formula & symmetry & case & theory & remark & cell volume per atom [A^3/atom] & experiment \\
\hline
ScSbSe2Te & R3m & - & r²SCAN+rVV10 & - & 27.4 & - \\
rutile niobium dioxide & - & - & r2SCAN & - & 11.8 & NbO2 (I41/a): volume 11.71 Å³/atom (diffraction) \\
barium disulfide & C2/c & +3% (001) biaxial strain & PBEsol & - & 29.0 & unstrained BaS2 (C2/c): volume 29.04 Å³/atom (diffraction) \\
FeCoF2Cl2 & Cmmm & - & PBEsol & - & 14.8 & - \\
Li$_{2}$TaNbO$_{6}$ & R3 & - & PET-OMat-S (machine-learned potential) & - & 10.9 & - \\
Nb$_{3}$WPt$_{4}$Si$_{4}$ & Pm & - & PBEsol & - & 14.8 & - \\
Hf$_{3}$Zr$_{2}$N$_{5}$ & R$\bar{3}$m & 8 GPa & PET-OMAD-S (machine-learned potential) & - & 11.2 & - \\
Ca$_{2}$Mg$_{2}$OF$_{6}$ & Pmmn & - & MACE-MPA-0 (machine-learned potential) & - & 13.0 & - \\
C3Si2 & R3m & +1.5% biaxial strain in the (0001) plane & PBEsol & - & 9.9 & - \\
CsCl-type LiHg & Pm$\bar{3}$m & - & LDA & - & 16.4 & volume 17.76 Å³/atom (diffraction) \\
Hf$_{4}$CP$_{4}$ & I4/mmm & - & PBEsol & - & 23.1 & - \\
EuZnSi & Immm & -1.6% (100) biaxial strain & PBEsol & - & 20.1 & unstrained EuZnSi (P63/mmc): volume 23.02 Å³/atom (diffraction) \\
HfTiRu$_{2}$O$_{8}$ & P2/m & ε_[100] = +1.2%, uniaxial & PBEsol & - & 11.0 & - \\
Sn$_{4}$SeTe$_{3}$ & P4/mmm & -4.5% (001) biaxial strain & PBE & - & 29.3 & - \\
calcium lanthanum sulfide & I$\bar{4}$2d & - & PBEsol & - & 22.4 & - \\
PtNi$_{2}$GeSi$_{2}$ & Pmm2 & 8 GPa & PET-OMat-S (machine-learned potential) & - & 12.7 & - \\
Cu$_{3}$CoNi$_{2}$P$_{3}$ & Amm2 & -1.5% (010) biaxial strain & PET-MAD-S 1.6 (machine-learned potential) & - & 11.3 & - \\
Cs$_{2}$InBiBrCl$_{5}$ & I4mm & - & PET-OMat-S (machine-learned potential) & - & 39.4 & - \\
dicobalt germanide & P6$_{3}$/mmc & 15 GPa & SevenNet-0 (machine-learned potential) & - & 10.8 & - \\
hcp Mg & P63/mmc & started as hcp & PBEsol & - & 22.5 & volume 23.79 Å³/atom (diffraction) \\
CsBSe$_{3}$ & P2$_{1}$/c & ε_[010] = -3%, uniaxial & PBEsol & - & 28.1 & unstrained CsBSe3 (P21/c): volume 28.56 Å³/atom (diffraction) \\
NbMoNi$_{4}$Al$_{2}$ & P4/mmm & - & LAK & - & 13.4 & - \\
CoNbO$_{2}$S$_{2}$ & Pm & 8 GPa & PBEsol & - & 12.5 & - \\
cupric oxide & P6$_{3}$/mmc & 1.5 GPa & PBE+D3(BJ) & - & 12.2 & CuO (C2/c) at ambient pressure: volume 9.85 Å³/atom (diffraction) \\
PtNiSi$_{2}$ & Pmn2$_{1}$ & +1.6% (100) biaxial strain & AM05 & - & 13.5 & - \\
Ga$_{4}$Te$_{3}$Se & P$\bar{3}$m1 & 0% unlike-species pairs, P$\bar{3}$m1 ordering & PBE+D3(BJ) & - & 28.6 & - \\
InGaPSb & R3m & - & PET-OMat-S (machine-learned potential) & - & 28.1 & - \\
Ge$_{3}$S$_{4}$Se$_{2}$ & P$\bar{3}$m1 & - & rVV10 & - & 21.5 & - \\
Cr$_{2}$WAlN$_{4}$ & P3m1 & - & PBEsol & doubtful & 8.7 & - \\
InAl$_{3}$ & P$\bar{6}$m2 & - & PBEsol & - & 18.8 & - \\
SnPtS$_{4}$ & P$\bar{3}$m1 & - & PBE+D3(BJ) & - & 20.1 & - \\
Ti$_{4}$Ni$_{4}$GeSi$_{3}$ & Pm & - & r2SCAN & - & 13.2 & - \\